DFT results

We ran GGA-PBE on rhombohedral ordered Ba0.5Sr0.5O (space group #166) (biaxially strained by -1.5% in the (0001) plane) and found that its cell volume per atom is 19 Å^3/atom.
When orthorhombic NiCoIrSi6 (space group #44) is calculated with PET-OMat-S (machine-learned potential), the lowest optical-branch frequency at the BZ center (negative for an imaginary mode) is 104.5 cm-1.
When a two-dimensional structure of ordered In0.5Ga0.5Se (uniaxial ΔL/L0 = -1.6% along the in-plane direction orthogonal to a shortest lattice vector) is calculated with SCAN (remark: doubtful), the valence band maximum below the vacuum level is 6.1 eV.
When monoclinic Zr2SiN4 (space group #6) is calculated with revTPSS (remark: doubtful), the mh* (harmonic average over directions) is 1.875 m₀.
When anatase (TiO2) is calculated with HSE, the computed minimum direct energy gap is 3.995 eV. In experiments on it, the smallest direct gap is 3.5 eV (anatase).
We ran PET-OMAD-S (machine-learned potential) on hexagonal SrHCl (space group #194) (remark: without LO-TO splitting) and found that its maximum zone-center phonon frequency (no LO-TO splitting) is 1024 cm-1.
We ran GGA-PBEsol on monoclinic Ta5W3 (space group #10) (fixed W3Mo5 cell) and found that its electronic density of states near the Fermi level (within about 0.2 eV) is 0.728 states/eV per atom.
We ran PET-OMAD-S+D3(BJ) (machine-learned potential) on trigonal SnHfSSe3 (space group #156) (+3% biaxial (0001) strain at constant perpendicular cell length) and found that its energy difference ΔE with respect to the unstrained lattice is 17.45 meV atom⁻¹ and its mean in-plane normal stress in the tension-positive convention is 3.932 GPa.
We ran GGA-PBE on Pd3Ni3GeSi2 (space group P-6) (+0.8% biaxial strain in the (0001) plane) and found that its electronic density of states near the Fermi level (within about 0.2 eV) is 0.242 states/eV per atom.
We ran WC on rhombohedral MnO (space group #166) (-1.5% biaxial (0001) strain at constant perpendicular cell length) and found that its maximum spin magnetic moment on a single atom is 4.320 μ_B. When unstrained MnO (R-3m) is measured, the ordered moment is 4.61 μB (for Mn, 2 K, neutron powder diffraction).
When hexagonal HgGeN2 (space group #187) (fixed HgSiN2 cell) is calculated with PBE+D3(BJ), the average Fermi velocity is 3.559 10⁵ m/s.
When tetragonal Cu2Li2SeTe (space group #99) is calculated with r²SCAN, the cell volume per atom is 17 Å^3/atom.
We ran MACE-MPA-0 (machine-learned potential) on rhombohedral ZnGeO3 (space group #155) and found that its heat of formation is -1.6 eV atom⁻¹.
We ran GFN1-xTB (tight binding) on monoclinic Mo2Nb2Se7Te (space group #6) (remark: doubtful: it relaxed to a cell whose proportions differ from the given one's by over 8%) and found that its electronic density of states near the Fermi level (within about 0.4 eV) is 0.546 states/eV per atom, its shear modulus (VRH average) is 17.71 GPa, its Young's modulus E in the Hill approximation is 48.05 GPa and its ν (Hill average) is 0.357.
When Fe5Co4Pt2Ni3 (space group P4mm) is calculated with SevenNet-l3i5 (machine-learned potential) (remark: doubtful: it relaxed to a cell whose proportions differ from the given one's by over 8%), the lowest optical-branch frequency at the BZ center (negative for an imaginary mode) is 49.55 cm-1.
When monoclinic Al3Cu2AgO6 (space group #12) (-1.5% biaxial (001) strain at constant perpendicular cell length) is calculated with PET-OMAD-S (machine-learned potential), the energy difference ΔE with respect to the unstrained lattice is 5.910 meV atom⁻¹ and the mean in-plane normal stress in the tension-positive convention is -6.364 GPa.